With r²SCAN+D3(BJ), we obtain for N [P-1, no. 2] (remark: doubtful) a volume of 21.1 Å³ per atom. Calculations on Cs2NaRhF6 [Fm-3m, no. 225] ((001) biaxial strain, ε = +3%) with PBEsol yield a static dielectric constant of 8.8. With LDA, we obtain for Cd4BeSeTe4 [I-4m2, no. 119] a hole mass (harmonic mean over directions) of 0.175 m_e. With HSE06, we obtain for Ta2Mo [P4/nmm] a bulk modulus of 226 GPa. With HSEsol, we obtain for CoBiSe [Pmn21] a bulk modulus of 110 GPa. With r²SCAN, we obtain for Ti3Pt3Ge2Pb [I-4m2, no. 119] (remark: without LO-TO splitting) a highest zone-center phonon of 286 cm⁻¹. Calculations on RbP3 [I4/mcm, no. 140] with BEEF-vdW yield a volume of 36.3 Å³ per atom. Calculations on BaLu2Ag3 [P4/mmm] with PBEsol yield a phonon-limited resistivity at 300 K of 22.3 μΩ cm. Calculations on Ba2CoAuN [P4/mmm, no. 123] with r²SCAN yield a formation energy of -0.57 eV per atom. With r²SCAN, we obtain for RbZnP [P63/mmc, no. 194] a volume of 26.1 Å³ per atom. Calculations on BaPdZn2 [R-3m, no. 166] with HSE12s+SOC (remark: without LO-TO splitting) yield a highest zone-center phonon of 163 cm⁻¹. With MACE-MPA-0 (machine-learned potential), we obtain for CaCo2SiSb [I4mm, no. 107] a lowest optical phonon at the zone centre (negative if imaginary) of 129.9 cm⁻¹. With PBEsol, we obtain for Sn3Ge5 [P-4m2, no. 115] ((110) biaxial strain, ε = -0.75%) a volume of 26.9 Å³ per atom. With rVV10, we obtain for LiS8 [P-1] (at 4.5 GPa) a density of states within about 0.2 eV of the Fermi level of 0.246 states/eV per atom. Calculations on ReGe [P213, no. 198] with HSE06 (remark: doubtful: it includes the strain energy of another functional's geometry) yield a formation energy of 0.09 eV per atom. Calculations on NbAs [I41md, no. 109] ((110) biaxial strain, ε = +1%) with r²SCAN+rVV10 yield a volume of 17.9 Å³ per atom. In the lab, unstrained NbAs (I41md) shows a volume of 17.39 Å³/atom (diffraction). Calculations on CoNi3Si8 [Pm-3m] (-1.5% uniaxial strain along [110]) with PBEsol yield a density of states within about 0.4 eV of the Fermi level of 0.171 states/eV per atom, an energy relative to the unstrained cell of 1.980 meV/atom and a uniaxial stress, positive in tension of -3.296 GPa. Calculations on A15 Nb3Si [Pm-3n, no. 223] with r²SCAN yield a density of states within about 0.4 eV of the Fermi level of 1.044 states/eV per atom. With r²SCAN, we obtain for InGaB2N4 [I-42m, no. 121] a static dielectric constant of 14.5. Calculations on SrPbBr4 [C2/m, no. 12] with rVV10 yield a calculated band gap of 2.83 eV. Calculations on HfSH2 [R3m] with r²SCAN+SOC yield a formation energy of -1.01 eV per atom. Calculations on LiInTe2 [R-3m, no. 166] (in the LiLuTe2 lattice) with HSE06 yield a calculated band gap of 0.30 eV. Experiment gives unstrained LiInTe2 (tetragonal, I-42d) a band gap of 1.5 eV (direct). With PET-OMAD-S (machine-learned potential), we obtain for Ca2AuN [R3m, no. 160] an elastic constant C44 of 31.21 GPa, a Poisson's ratio (Hill average) of 0.278, a longitudinal speed of sound in a polycrystal of 4.009 km/s, a transverse speed of sound in a polycrystal of 2.223 km/s and an elastic Debye temperature of 274.1 K. With MACE-MPA-0 (machine-learned potential), we obtain for CdSnSiO5 [C2/c] (remark: without LO-TO splitting) a highest zone-center phonon of 901 cm⁻¹. Calculations on Zr2PbGeS6Se2 [Cm, no. 8] with r²SCAN+D3(BJ) (remark: without LO-TO splitting) yield a highest zone-center phonon of 532 cm⁻¹. With rigid-ion Morse (force field), we obtain for BaZnO2 [P3121, no. 152] (-3.6% uniaxial deformation along [0001], cell otherwise fixed) an energy relative to the unstrained cell of 6.836 meV/atom and a uniaxial stress, positive in tension of -3.607 GPa. With SCAN, we obtain for L11 PtCu [R-3m] a calculated band gap of 0.00 eV. With PBEsol+U, we obtain for CdMgZnTe3 [Cc, no. 9] (remark: doubtful: it includes the strain energy of another functional's geometry) an energy of mixing from CdZn2Te3 and CdMg2Te3 in the Cc structure of 4.587 meV/atom. With SevenNet-0 (machine-learned potential), we obtain for Ta2Ag3Pd [Pm, no. 6] a volume of 17.3 Å³ per atom. With LDA, we obtain for rhombohedral Bi2Se3 (+1.2% axial strain in the [11-20] direction) a lowest optical phonon at the zone centre (negative if imaginary) of 45.64 cm⁻¹. Calculations on CdHg2ZnTe3S [Pm, no. 6] with r²SCAN yield a mean distance from Te to its 4 nearest neighbours of 2.780 Å and a mean distance from S to its 4 nearest neighbours of 2.583 Å. With MACE-MPA-0 (machine-learned potential), we obtain for Ti4GaO2S [P-6m2, no. 187] (remark: doubtful: it relaxed to a cell whose proportions differ from the given one's by over 8%) an elastic constant C44 of 92.42 GPa, a Poisson's ratio (Hill average) of 0.310, a longitudinal speed of sound in a polycrystal of 6.703 km/s, a transverse speed of sound in a polycrystal of 3.518 km/s and an elastic Debye temperature of 502.6 K.